Simulation summary

- Cd4SSe3 in R3m, No. 160: LDA volume per atom 26.7 Å3/atom
- hexagonal Pd2Ge in P-62m, No. 189: SevenNet-l3i5 (machine-learned potential) volume per atom 15.5 Å3/atom
- CuIrMg4Ge2 in P-6m2, No. 187: MACE-MPA-0 (machine-learned potential) elastic modulus C44 40.05 GPa, polycrystalline Poisson's ratio ν (Hill average) 0.278, polycrystalline longitudinal sound velocity 4.762 km s⁻¹, transverse sound velocity vt of the polycrystalline aggregate 2.640 km s⁻¹, Debye temperature from elastic wave velocities 337.0 K
- HfZrPtSe6 in P3m1: rVV10 volume per atom 24.7 Å3/atom
- AlCo3Hf2 in R-3m, No. 166: HSE06 (remark: without LO-TO splitting) highest-frequency Γ mode without LO–TO splitting 449 cm-1
- RuSi2Al6 in P-62m, No. 189: PET-OMat-S (machine-learned potential) bulk modulus B 96 GPa
- AlCu2Ca in P63/mmc, No. 194: WC density of electronic states g(E) within roughly 0.2 eV on either side of the Fermi level 0.458 states/eV per atom
- Ba2OS in R-3m: HSE06 theoretical minimum direct band gap 3.228 eV
- fergusonite NbLaO4, (001) biaxial strain, ε = -1.2%: DD-PBE0 theoretical bandgap 5.77 eV [measured: unstrained NbLaO4 (monoclinic fergusonite, C2/c): band gap 4.35 eV (powder, UV-vis diffuse reflectance)]
- Sr3SbBr3 in Pm-3m: PET-OMAD-S+D3(BJ) (machine-learned potential) polycrystalline shear modulus in the Voigt-Reuss-Hill approximation 17.94 GPa, polycrystalline Young's modulus (Hill) 45.22 GPa, elastic modulus C11 81.74 GPa, elastic modulus C12 6.22 GPa, elastic modulus C44 10.34 GPa, polycrystalline Poisson's ratio ν (Hill average) 0.260
- GaPtBa in P63/mmc, No. 194: r2SCAN crystallographic density Dx 8.318 g/cm³, average distance from each atom to its closest neighbor 2.849 Å, cell length a 4.369 Å, length of lattice vector c 9.711 Å, mean Ba-site bond distance (CN = 12) 3.501 Å
- Nb6RhAu in Pm-3: BLYP theoretical bandgap 0.00 eV
- ScHgRbF6 in P312, No. 149, uniaxial strain ε = +2.4% along [11-20]: PBEsol lowest optical phonon frequency at Γ (imaginary shown as negative) 49.57 cm-1, mean electronic dielectric constant ε∞ 2.265, mean long-wavelength refractive index 1.505
- AgAuCaLa in F-43m, No. 216, cell parameters taken from SrCaAuAg: HSE06 theoretical bandgap 0.00 eV
- Al4In2N3P3 in P3m1, No. 156: r2SCAN formation energy -0.54 eV/atom
- WSi in P4/nmm, No. 129: PBEsol volume per atom 13.9 Å3/atom